Simulation summary

Boltzmann equation in r2SCAN+U gives Mn2VO5 (C2/c) a κC/(κP + κC) at room temperature (r2SCAN+U phonon BTE) of 18.21 % and a mean fractional linewidth ⟨Γ/ω⟩ at room temperature from the r2SCAN+U phonon Boltzmann equation of 3.41 %.
Boltzmann equation in r2SCAN predicts that CaFe2O4-type Y2SrO4 (temperature: 300) has an average lattice thermal conductivity at room temperature from the Boltzmann transport equation with r2SCAN of 4.41 W/mK, a lowest principal lattice thermal conductivity at room temperature from the phonon Boltzmann equation with r2SCAN force constants of 2.87 W/mK, a ratio of κL in the most conductive direction to that in the least conductive at room temperature (Boltzmann transport, r²SCAN) of 2.48, a mean fractional phonon linewidth ⟨Γ/ω⟩ at room temperature from r²SCAN of 2.4 % and a proportion of κL due to wave-like phonon tunnelling at room temperature (Boltzmann equation, r2SCAN) of 10.64 %. When Y2SrO4 (Pnma) is measured, the thermal conductivity is 7.6 W/(m K) (polycrystal, 99% dense, 300 K, laser flash with DSC heat capacity).
r2SCAN+U with independent particles and r2SCAN+U's gap gives MoNa3O4 (No. 31) a polarization anisotropy of the absorption onset of 0.06 eV, a high-frequency dielectric constant ε∞ in the independent-particle approximation of 3.22, an absorption coefficient at 589 nm of 0.44 per μm and a theoretical maximum solar cell efficiency for a film 50 nm thick of 2.3 %.
B3LYP predicts that c-BAs has a theoretical band-gap energy of 2.49 eV. In the lab, BAs (F-43m) shows a band gap of 1.82 eV (cubic (zinc blende), single crystal, 300 K, UV-visible absorption).
derived from AMSET without the carriers' screening of phonons (r2SCAN's bands fitted to HSE06's, with spin-orbit coupling), and from the phonons' Boltzmann equation (r2SCAN+rVV10) gives ordered MgTe0.75S0.25 (No. 25) a ZT_max (p-type, T = 600 K, κph scaled from 300 K) of 0.063.
Boltzmann equation in r2SCAN predicts that Rb2SeO4 (No. 62) has a mean phonon Γ/ω at room temperature (r2SCAN BTE) of 26.70 %.
Boltzmann equation in r2SCAN predicts that Mg2HgZnSe4 (I-42m) has a proportion of κL due to wave-like phonon tunnelling at room temperature (Boltzmann equation, r2SCAN) of 3.66 %, a ratio of κL in the most conductive direction to that in the least conductive at room temperature (Boltzmann transport, r²SCAN) of 1.23, a lowest principal lattice thermal conductivity at room temperature from the phonon Boltzmann equation with r2SCAN force constants of 2.22 W/mK, a mean phonon Γ/ω at room temperature (r2SCAN BTE) of 1.92 % and an average κL (r2SCAN, 300 K) of 2.56 W/mK.
DFT-r2SCAN predicts that the (110) surface plane of rock-salt KH has a surface energy σ of 0.27 J/m^2.
DFT-HSE06 predicts that KCO2N5 (No. 14) has a theoretical minimum direct band gap of 4.25 eV.
DFT-HSE06 predicts that AlIn2As3 (No. 119) has a theoretical minimum direct band gap of 1.13 eV.
isotropic Eliashberg theory in r2SCAN gives CuNbSi (No. 129) a r2SCAN superconducting transition temperature from isotropic Eliashberg theory including any spin-orbit correction of 0.0 K.
r2SCAN+rVV10 predicts that In2Cu2Te3S (No. 5) has a formation energy per atom of -0.39 eV atom⁻¹.
Boltzmann equation in r2SCAN+rVV10 predicts that MgBaTe2 (No. 62) has an average frequency-normalised phonon broadening at room temperature from r2SCAN including dispersion interactions of 15.1 %.
r2SCAN+rVV10 gives luzonite-type In0.75Ga0.25As (No. 215) a r2SCAN phonon thermal conductivity in the a direction at room temperature from Boltzmann transport theory of 18.07 W/mK, a BTE-calculated b-direction phonon thermal conductivity κph at room temperature in r2SCAN of 18.07 W/mK, a lattice contribution to the c-axis thermal conductivity at room temperature from Boltzmann transport theory at the r2SCAN level of 18.07 W/mK, a κ-weighted median phonon MFP (r2SCAN, BTE, 300 K) of 286.1 nm, a κL (avg., isotopically pure, 300 K, r2SCAN-BTE) of 18.11 W/mK and a four-phonon contribution to the total scattering rate of heat-carrying phonons at room temperature (dispersion-corrected r2SCAN) of 15.4 %. Experiment gives In0.75Ga0.25As (alloy, F-43m) a thermal conductivity of 0.08 W/(cm K) (polycrystal, 300 K).
HSE06, on the structure from r2SCAN+rVV10 gives alpha-SnS (Pnma) an electronic contribution to the relative permittivity at the HSE06 level of 11.89. In experiments on it, the electronic permittivity is 19 (single crystal, along b, 300 K, oscillator fit to polarised far-infrared reflectivity).
DFT-PBEsol predicts that Rh2O3 (No. 167) has a rigidity modulus of 105 GPa and a modulus of elasticity of 278 GPa.
DFT-r2SCAN predicts that huntite-type TbGa3B4O12 has a rigidity modulus of 69 GPa and a modulus of elasticity of 185 GPa.
DFT-r2SCAN predicts that MoZnN2 (No. 194) has a r2SCAN phonon thermal conductivity in the a direction at room temperature from Boltzmann transport theory of 18.31 W/mK, a BTE-calculated b-direction phonon thermal conductivity κph at room temperature in r2SCAN of 18.31 W/mK, a lattice contribution to the c-axis thermal conductivity at room temperature from Boltzmann transport theory at the r2SCAN level of 5.99 W/mK, a κ-weighted median phonon MFP (r2SCAN, BTE, 300 K) of 13.6 nm, a κL (avg., isotopically pure, 300 K, r2SCAN-BTE) of 15.53 W/mK and a 4ph scattering rate Γ_4ph normalised by the total rate for heat-carrying modes at room temperature (BTE with r2SCAN force constants) of 16.4 %.
DFT-r2SCAN predicts that PdMoZr2 (No. 225) has a formation energy per atom of -0.35 eV atom⁻¹.
DFT-PBEsol predicts that the (100) surface of InTe (I4/mcm) has a surface energy σ of 0.21 J/m^2.
r2SCAN+U predicts that SnMnZnO4 (No. 91) has a theoretical density of 5.93 g cm⁻³ and a ΔE vs. competing phases of -2 meV per atom.
r2SCAN+U gives the (110) surface plane of MnSi2O6 (No. 136) a surface energy σ of 1.18 J/m^2.
r2SCAN+rVV10 gives Y2Te (No. 139) a plasma frequency anisotropy ωp,mid/ωp,max along the principal axes of 1 and a total solar absorptance of a smooth, flat surface of 48 %.
Boltzmann equation in r2SCAN gives Ag2CdSiS4 (Pc) (temperature: 300) an average lattice thermal conductivity at room temperature from the Boltzmann transport equation with r2SCAN of 0.51 W/mK, a lowest principal lattice thermal conductivity at room temperature from the phonon Boltzmann equation with r2SCAN force constants of 0.48 W/mK, a ratio of κL in the most conductive direction to that in the least conductive at room temperature (Boltzmann transport, r²SCAN) of 1.16, a mean phonon Γ/ω at room temperature (r2SCAN BTE) of 5.86 % and a proportion of κL due to wave-like phonon tunnelling at room temperature (Boltzmann equation, r2SCAN) of 28.93 %.